According to SCAN+rVV10, rutile TiO2 (applied [110]–[001] shear of +5.4%) has an energy difference ΔE with respect to the unstrained lattice of 11.98 meV/atom and a shear stress of 6.689 GPa.
At the optB88-vdW level, orthorhombic Ti2HfSn [Cmcm] shows a heat of formation of -0.3 eV per atom.
At the r²SCAN level, trigonal In2Al4P3Sb3 [P3m1] shows a unit cell dimension a of 4.210 Å, a lattice constant c of 20.73 Å, a mass density of 4.154 g/cm³, a mean nearest-neighbour distance of 2.499 Å, a shortest Al–X distance (X in the first shell) of 2.359 Å and a longest Al–neighbour distance in the first coordination sphere of 2.660 Å.
According to r²SCAN, rhombohedral Mg3Zn4S5Se2 [R3m] (applied [0001]–[11-20] shear of +3.6%) has a theoretical band gap of 2.4 eV.
At the PBEsol level, rhombohedral Al2PSb [R3m] (at 1 GPa) shows a lowest zone-center optical phonon frequency (negative if imaginary) of 67.11 cm^-1, an average lattice thermal conductivity at 300 K of 29.63 W/(m K), a κL (⊥ c, 300 K) of 32.42 W/(m K), a κL along the c axis at 300 K of 24.05 W/(m K) and a directionally averaged lattice thermal conductivity at 300 K without isotope scattering of 30.14 W/(m K).
According to r²SCAN, tetragonal ZnY2 [P4/mmm] has an intrinsic resistivity at 300 K of 106 μΩ-cm.
Measurements on unstrained TaNO (C2/m) find a band gap of 2.03 eV (powder, optical). At the HISS+SOC level, TaNO [C2/m] (-1.5% uniaxial strain along [001]) shows a theoretical band gap of 4.0 eV.
At the PET-OMat-S (machine-learned potential) level, hexagonal CeCuGe [P6_3/mmc] ((0001) plane strained biaxially by -1.6%) shows an energy difference ΔE with respect to the unstrained lattice of 3.706 meV/atom and an average in-plane normal stress (+ tensile, − compressive) of -1.887 GPa.